DFT results

| crystal | space group | case | functional | volume [Å^3/atom] | measured |
|---|---|---|---|---|---|
| As<sub>2</sub>CaPd<sub>2</sub> | I4/mmm, no. 139 | - | PBEsol | 18.6 | - |
| yttrium nickel borocarbide | I4/mmm, no. 139 | -1% (001) biaxial strain | MACE-MPA-0 (machine-learned potential) | 10.7 | - |
| antiperovskite IK<sub>3</sub>O | - | - | PBEsol | 29.2 | volume 29.49 Å³/atom (diffraction) |
| NaCl-type calcium monotelluride | - | - | revPBE | 34.0 | volume 31.93 Å³/atom (diffraction) |
| CaF2-type platinum dialuminide | - | - | SevenNet-0 (machine-learned potential) | 17.5 | volume 17.20 Å³/atom (diffraction) |
| CdMgSSe | R3m | - | PW91 | 26.2 | - |
| NiCu2Al | F-43m | - | r2SCAN | 11.7 | - |
| B2 PdCu | Pm-3m | +2.4% biaxial strain in the (001) plane | PBEsol | 13.1 | unstrained PdCu (Pm-3m): volume 13.34 Å³/atom (diffraction) |
| anti-NiAs-type niobium(III) nitride | - | +1% (0001) biaxial strain | PBE | 11.0 | unstrained NbN (P63/mmc): volume 10.55 Å³/atom (diffraction) |
| zinc-blende AlP | F-43m | +1.6% biaxial strain in the (110) plane | PBEsol | 20.9 | - |
| AgI<sub>2</sub>Tl | I4/mcm, no. 140 | - | r2SCAN | 34.4 | volume 33.30 Å³/atom (diffraction) |
| Ag<sub>3</sub>Ta | Pm-3m, no. 221 | - | MACE-MPA-0 (machine-learned potential) | 18.2 | - |
| AlCuRu | I4mm, no. 107 | - | PET-OMat-S (machine-learned potential) | 13.2 | - |
| Cd<sub>2</sub>STe | P-4m2, no. 115 | -0.75% (001) biaxial strain | PBEsol | 29.2 | - |
| NaCl-type calcium monosulfide | - | uniaxially strained by -2% along [001] | MACE-MPA-0+D3(BJ) (machine-learned potential) | 22.2 | unstrained CaS (Fm-3m): volume 23.03 Å³/atom (diffraction) |
| Cu<sub>2</sub>NbTi | Pmmm, no. 47 | - | PET-OMat-S (machine-learned potential) | 14.7 | - |
| C<sub>3</sub>Nb<sub>2</sub>Ta | P-3m1, no. 164 | - | r2SCAN | 11.2 | - |
| Ti2NbCN2 | I4mm | - | SevenNet-l3i5 (machine-learned potential) | 10.3 | - |
| AlB2-type vanadium diboride | P6/mmm, no. 191 | under 15 GPa pressure | PBEsol | 7.3 | VB2 (P6/mmm) at ambient pressure: volume 7.93 Å³/atom (295 K, diffraction) |
| full-Heusler Ni<sub>2</sub>ScSn | - | - | PBEsol | 14.7 | volume 15.10 Å³/atom (diffraction) |
| wurtzite BP | P63mc | -1.2% biaxial strain in the (11-20) plane | SevenNet-0 (machine-learned potential) | 11.6 | unstrained BP (F-43m): volume 11.68 Å³/atom (diffraction) |
| Ag<sub>2</sub>AuIn | P-6m2, no. 187 | - | AM05 | 18.3 | - |
| titanium(III) nitride | - | +1% (110) biaxial strain | PBEsol | 9.4 | unstrained TiN (Fm-3m): volume 9.51 Å³/atom (diffraction) |
| AlB<sub>2</sub>N<sub>2</sub>P | P3m1, no. 156 | - | PBE | 9.8 | - |
| B<sub>2</sub>Co<sub>2</sub>La | I4/mmm, no. 139 | uniaxially strained by +3% along [001] | r2SCAN | 13.4 | - |
| defect chalcopyrite mercury selenogallate | I-4, no. 82 | - | PBEsol | 25.3 | - |
| fluorite-type strontium dichloride | - | under 1.5 GPa pressure | PBE | 27.8 | SrCl2 (Fm-3m) at ambient pressure: volume 28.30 Å³/atom (diffraction) |
| zinc-blende InP | F-43m | - | PET-OMAD-S (machine-learned potential) | 25.4 | volume 25.03 Å³/atom (diffraction) |
| hcp Cd | P63/mmc | - | PET-OMAD-S (machine-learned potential) | 21.0 | volume 21.59 Å³/atom (diffraction) |
| zinc-blende ZnO | - | - | PBEsol+D3(BJ) | 11.6 | ZnO (P63mc): volume 11.80 Å³/atom (diffraction) |
| cubic boron monoarsenide | - | +0.8% (111) biaxial strain | PET-OMat-S (machine-learned potential) | 14.2 | unstrained BAs (F-43m): volume 13.63 Å³/atom (diffraction) |
| GaAl3N4 | I-42m | -3% biaxial strain in the (100) plane | PBEsol | 10.4 | - |